First-principles data

r²SCAN predicts that the (221) face of cubic intermetallic NiCu<sub>3</sub> [Pm-3m] (non-spin-polarized) has a surface energy σ of 2.0 J m-2.
r²SCAN predicts that trigonal Nd<sub>6</sub>Ge<sub>2</sub>RuS<sub>14</sub> [P3] has a B<sub>0</sub> of 68 GPa.
r²SCAN gives monoclinic ordered Sn<sub>0.75</sub>Ge<sub>0.25</sub>O<sub>2</sub> [C2/c] a G of 101 GPa and a Young's modulus of elasticity of 262 GPa.
r²SCAN predicts that the (001) surface of ScSbS3 [Pnma] has a surface energy σ of 0.1 J m-2.
r²SCAN predicts that trigonal intermetallic Ti<sub>2</sub>TcNi<sub>2</sub>Ga [P-3m1] has a formation energy from the elements of -0.6 eV/atom.
r²SCAN gives the (10-14) face of rhombohedral YSiO [R-3m] (remark: on (10−14), N next to Y, H to O and Y) a NH<sub>3</sub> dissociation barrier relative to the adsorbed molecule at the r2SCAN level of 0.97 eV and a TS energy for NH<sub>3</sub> bond scission calculated with the r2SCAN meta-GGA of -0.01 eV.
r2SCAN+rVV10 gives Sr3SnO [R-3m] a volume per atom of 27 Å³/atom.
r²SCAN predicts that tetragonal CoGe<sub>2</sub>O<sub>6</sub> [P4<sub>2</sub>/mnm] has a volume per atom of 9 Å³/atom.
r²SCAN gives BaSrTa2O7 [Immm] a formation energy from the elements of -3.3 eV/atom.
HSE predicts that orthorhombic Ba<sub>3</sub>SiO [Pnma] has a calculated minimum vertical gap between the valence and conduction bands of 0.69 eV, a calculated band gap with SOC of 0.70 eV, a density ρ of 4.92 g/cm3 and an energy relative to the most stable decomposition products of -3 meV/atom. Experimentally, it has a band gap of 0.62 eV (orthorhombic inverse perovskite, ceramic, 300 K, diffuse reflectance).
r²SCAN gives AgGe23O47 [Pm] a G of 131 GPa and a Young's modulus of elasticity of 332 GPa.
r²SCAN predicts that the (111) face of monoclinic Ca<sub>3</sub>ScAlSiS<sub>8</sub> [P2<sub>1</sub>/m] (remark: may be polar) has a surface energy σ of 0.7 J m-2.
r2SCANh predicts that triclinic Ag<sub>16</sub>Hg<sub>7</sub>PdGe<sub>8</sub>S<sub>32</sub> [P1] has a volume per atom of 23 Å³/atom.
r²SCAN gives tetragonal Ba<sub>2</sub>Sc<sub>5</sub>In<sub>3</sub>O<sub>2</sub> (barium scandium indium oxide) [I4/mmm] a net magnetization of 0.0 μB per atom.
r2SCAN, with faces that a learned potential relaxed and DFT didn't gives tetragonal intermetallic Ca<sub>8</sub>Sn [I4/mmm] (face: (0 0 1)) a formation energy of a 5 nm nanoparticle from MLIP-relaxed slabs (no DFT relaxation) of -0.020 eV/atom.
HSE predicts that tetragonal silicon(IV) oxide [I-42d] has a calculated minimum vertical gap between the valence and conduction bands of 7.86 eV. Measurements on SiO2 (P42/mnm) find an optical gap of 8.75 eV (single crystal, 290 K, optical absorption threshold).